| crystal | space group | case | method | result | measured |
|---|---|---|---|---|---|
| SbB3P3As | Cm, No. 8 | - | PET-OMat-S (machine-learned potential) | energy of formation 0.18 eV per atom | - |
| C6H12N3OP | R3m, No. 160 | - | PET-OMat-S+D3(BJ) (machine-learned potential) | volume 7.6 Å³ per atom | volume 7.89 Å³/atom (diffraction) |
| CuC2N3 | Cmcm, No. 63 | +3.6% [001]/[100] shear strain | DD-RSH-CAM | onset of strong absorption (10 per μm) 5.106 eV; reflectance at 589 nm 10.73 %; refractive index at 589 nm 1.974; extinction coefficient at 589 nm 0.000; refractive index at 193 nm 2.196; extinction coefficient at 193 nm 0.959 | - |
| In2Ga5Sb7 | R3m, No. 160 | - | PET-OMat-S+D3(BJ) (machine-learned potential) | bulk modulus 47 GPa | - |
| Si5C2Ge3 | R3m | - | HSE06 | calculated band gap 0.00 eV | - |
| CaBF5 | Pmn21, No. 31 | - | r²SCAN | calculated smallest direct gap 8.722 eV | - |
| YC | Cmcm, No. 63 | - | r2SCAN+SOC | density of states within about 0.2 eV of the Fermi level 0.431 states/eV per atom; mean Fermi velocity 4.930 10⁵ m/s | - |
| Mg2Ge2S3Se | C2/m, No. 12 | - | SevenNet-0 (machine-learned potential) | volume 19.5 Å³ per atom | - |
| SnCdSSe | Pmmn | on the lattice of SnGeSSe | PBEsol | mean distance to the nearest neighbour 2.749 Å; mean distance from the Cd site to its 6 nearest neighbours 2.772 Å | - |
| Mg4Ge3Se5Te2 | R3m, No. 160 | - | r²SCAN | mean electron mass 0.26 electron masses | - |
| In2Ga3P4Sb | R3m | - | r²SCAN | energy of formation -0.34 eV per atom | - |
| ZrRuCo4 | F-43m, No. 216 | ε_biax = +2% in the (001) plane, all other strains zero | PBEsol+DMFT | largest lasting moment of a d shell in the paramagnet 0.630 μB; largest instantaneous moment of a d shell 1.577 μB; mass enhancement of the quasiparticles 1.844 | - |
| HfSi5N8 | I-4, No. 82 | - | LDA | calculated band gap 3.38 eV | - |
| Zr8OsRu | P-1, No. 2 | -0.8% [001] uniaxial strain | PBEsol | volume 19.9 Å³ per atom | - |
| Hf3TaSe8 | P-3m1, No. 164 | - | rVV10 | density of states within about 0.4 eV of the Fermi level 0.259 states/eV per atom | - |
| PbFCl-type BaFBr | - | - | PET-MAD-S 1.6 (machine-learned potential) | volume 25.5 Å³ per atom | volume 25.20 Å³/atom (diffraction) |